Calculated properties

Calculations on TiNbMoRu₄Ag in P4/mmm (SL with (m, n) = (1, 1)) with PET-MAD-S 1.6 (machine-learned potential) yield an elastic constant C44 of 88.54 GPa, a highest zone-centre vibration of the computed cell of 304.4 cm⁻¹, a Poisson's ratio (Hill average) of 0.308, a longitudinal speed of sound in a polycrystal of 5.562 km/s, a transverse speed of sound in a polycrystal of 2.930 km/s and an elastic Debye temperature of 395.0 K.

With HSE, we obtain for MgAgHf₂Zr₂Pd₂ in P4mm (SL with (m, n) = (1, 1)) a density of states within about 0.4 eV of the Fermi level of 0.424 states/eV per atom.

With DFT-LDA, we obtain for IrPtAl2 in R-3m (4 + 4 superlattice) a density of states within about 0.4 eV of the Fermi level of 0.364 states/eV per atom.

Calculations on FePtCo2Mn4Pd4 in P1 (4 + 4 superlattice) with r²SCAN yield a density of states within about 0.4 eV of the Fermi level of 0.606 states/eV per atom, a spin polarisation near the Fermi level of -45.04 % and a largest spin moment on one atom of 4.004 μB.

Calculations on NbPtSi in Pnma with PET-OMat-S (machine-learned potential) yield a volume of 15.4 Å³ per atom. In the lab, NbPtSi (Pnma) shows a volume of 15.00 Å³/atom (diffraction).

Calculations on InSn in P4/nmm (SL with (m, n) = (4, 4)) with HSE12s yield a calculated band gap of 0.00 eV. Experiment gives InSn (phase not stated) a band gap of 0 eV (a metal, no gap).

Calculations on HfZrTiRuN₄ in Pm (SL with (m, n) = (2, 2)) with r²SCAN yield a mean distance from Ti to its 6 nearest neighbours of 2.189 Å and a mean distance from Ru to its 6 nearest neighbours of 2.189 Å.

With r²SCAN, we obtain for Sc₄AuAg₂Cd in R3̄m a calculated band gap of 0.00 eV.